Simulation summary

Task: estimate the PET-MAD-S 1.6 (machine-learned potential) result for tetragonal strontium silver fluoride SrAgF$_4$ (space group I4/mcm, #140).
Answer: V/N 15.4 Å³/atom

Task: estimate the vdW-DF2 result for aluminum chloride (space group R-3, no. 148) (at 1.5 GPa).
Answer: V/N 22.1 Å³/atom
Measurements on AlCl3 (C2/m) at ambient pressure find a volume of 22.09 Å³/atom (diffraction).

Q: What does WC give for cubic Li-Ga compound Li$_3$Ga (space group Fm-3m, #225)?
A: The V/N is 16.0 Å³/atom.

Task: estimate the DFT-HSE06 result for L12 VPt$_3$ (-1% uniaxial deformation along [111]).
Answer: V/N 14.8 Å³/atom
In experiments on unstrained VPt3 (Pm-3m), the volume is 14.49 Å³/atom (diffraction).

Task: estimate the DFT-PBEsol result for cubic cadmium zinc oxide CdZn$_3$O$_4$ (space group P-43m, #215).
Answer: V/N 12.7 Å³/atom

Q: What does r2SCAN+D3(BJ) give for Cu2GeCl6 (space group R-3)?
A: The V/N is 21.1 Å³/atom.

Q: What does DFT-PBEsol give for tetragonal cesium aluminum fluoride CsAlF$_4$ (space group P4/mmm, #123)?
A: The V/N is 15.0 Å³/atom.
When CsAlF4 (P-62m) is measured, the volume is 16.12 Å³/atom (diffraction).

Task: estimate the DFT (LDA) result for orthorhombic gallium aluminum arsenide Ga$_2$AlAs$_3$ (space group C222$_1$, #20).
Answer: V/N 22.3 Å³/atom

Q: What does DFT-PBEsol give for Ti2Pd2Zn2InAl (space group P-4m2)?
A: The V/N is 15.3 Å³/atom.

Q: What does DFT-r2SCAN give for monoclinic SnSi$_2$Ge (space group Cm, #8)?
A: The V/N is 24.1 Å³/atom.

Q: What does DFT-PBEsol give for monoclinic NaC$_2$N$_2$Br (space group C2/m, #12)?
A: The V/N is 18.3 Å³/atom.

Task: estimate the PET-OMat-S (machine-learned potential) result for trigonal Ti-Nb-Ni-Zn compound TiNbNi$_2$Zn$_2$ (space group P-3m1, #164) (-1% uniaxial deformation along [1-100]).
Answer: V/N 13.7 Å³/atom

Task: estimate the DFT-r2SCAN result for tetragonal Co-Rh compound Co$_4$Rh (space group I4/m, #87) (+1% (001) biaxial strain).
Answer: V/N 11.7 Å³/atom

Task: estimate the DFT-r2SCAN result for CsRhSe2 (space group P-3m1).
Answer: V/N 25.9 Å³/atom

Q: What does optB88-vdW give for triclinic HgHI (space group P1, #1)?
A: The V/N is 28.8 Å³/atom.

Task: estimate the MACE-MPA-0 (machine-learned potential) result for cubic Pd-In compound Pd$_3$In (space group Pm-3m, #221) (-0.75% (111) biaxial strain).
Answer: V/N 16.6 Å³/atom

Task: estimate the GFN1-xTB (tight binding) result for trigonal tin silicide SnSi$_2$ (space group P3m1, #156).
Answer: V/N 25.2 Å³/atom

Task: estimate the PBE0 result for In2Ga3As4Sb (space group R3m).
Answer: V/N 26.2 Å³/atom

Q: What does MACE-MPA-0 (machine-learned potential) give for Ge2SiC (space group P-4m2) (at 12 GPa) (remark: doubtful: it relaxed to a cell whose proportions differ from the given one's by over 8%)?
A: The V/N is 15.0 Å³/atom.

Task: estimate the r2SCAN+SOC result for KNa2Au3P2 (space group R-3m).
Answer: V/N 23.1 Å³/atom

Task: estimate the DFT-r2SCAN result for tetragonal GaB$_2$N$_2$P (space group I-4m2, #119) (-1.5% (110) biaxial strain).
Answer: V/N 9.5 Å³/atom

Task: estimate the r2SCAN+D3(BJ) result for NaHClBr (space group Cm) (+0.75% biaxial strain in the (100) plane).
Answer: V/N 24.5 Å³/atom

Q: What does DFT-PBEsol give for pyrochlore Lu$_2$Ti$_2$O$_7$ (space group Fd-3m, #227) (+1% uniaxial deformation along [001])?
A: The V/N is 11.3 Å³/atom.

Task: estimate the PET-OMAD-S (machine-learned potential) result for rhombohedral In$_6$GaSb$_2$As$_5$ (space group R3m, #160).
Answer: V/N 29.2 Å³/atom

Task: estimate the DFT-HSE06 result for tetragonal Sc-Zr-Ru-Co compound ScZrRuCo (space group P4mm, #99).
Answer: V/N 16.1 Å³/atom

Q: What does DFT (LDA) give for tetragonal manganese boride Mn$_2$B (space group I4/mcm, #140)?
A: The V/N is 8.3 Å³/atom.
As measured, it has a volume of 9.29 Å³/atom (diffraction).

Task: estimate the SevenNet-l3i5 (machine-learned potential) result for orthorhombic W-Pt-Co-Cu compound W$_3$Pt$_6$Co$_2$Cu (space group Cmmm, #65).
Answer: V/N 14.4 Å³/atom

Q: What does MACE-MPA-0 (machine-learned potential) give for tetragonal Ba-La compound Ba$_3$La (space group I4/mmm, #139)?
A: The V/N is 53.3 Å³/atom.

Task: estimate the SevenNet-0 (machine-learned potential) result for BaSrMg3O5 (space group Imm2).
Answer: V/N 14.1 Å³/atom

Q: What does DFT-PBEsol give for trigonal palladium nickel silicide Pd$_2$NiSi$_6$ (space group P-3m1, #164)?
A: The V/N is 14.9 Å³/atom.

Task: estimate the DFT-HSE06 result for orthorhombic CaMgAgAuZn (space group C222$_1$, #20).
Answer: V/N 21.8 Å³/atom

Task: estimate the EAM (force field) result for orthorhombic Ag-Al compound Ag$_4$Al$_3$ (space group Immm, #71) (+2% (001) biaxial strain) (remark: doubtful: it relaxed to a cell whose proportions differ from the given one's by over 8%).
Answer: V/N 17.1 Å³/atom